Benchmark for ScGe2 (Cmcm)

### Superconducting temperature
| source | value | notes |
|---|---|---|
| lab | 1.3 K | - |
| lab | 1.31 K | ZrSi2 type, oC12 |
| r2SCAN | 1.2 K | calculated |
| anisotropic Eliashberg theory in r²SCAN | 1.3 K | calculated |
| isotropic Eliashberg theory in r²SCAN | 1.2 K | calculated |
| isotropic Eliashberg theory in PBEsol | 0.5 K | calculated |
| r²SCAN, by Allen and Dynes formula | 1.4 K | calculated |
| anisotropic Eliashberg theory in PBEsol | 0.6 K | calculated |
| r²SCAN, by McMillan's formula | 1.4 K | calculated |

### Band gap
| source | value | notes |
|---|---|---|
| lab | 0 eV | a metal, no gap |
| HSE06 | 0.00 eV | calculated |
| r2SCAN | 0.00 eV | calculated |
| MS1 | 0.00 eV | calculated |
| LDA | 0.00 eV | calculated |
| LAK | 0.00 eV | calculated |
| PBEsol+SOC | 0.00 eV | calculated |
| HSE12s | 0.00 eV | calculated |
| r²SCAN+SOC | 0.00 eV | calculated |
| HSEsol | 0.00 eV | calculated |
| TM | 0.00 eV | calculated |
| PBEsol | 0.00 eV | calculated |
| rev-vdW-DF2 | 0.00 eV | calculated |
| rSCAN | 0.00 eV | calculated |
| mBEEF | 0.00 eV | calculated |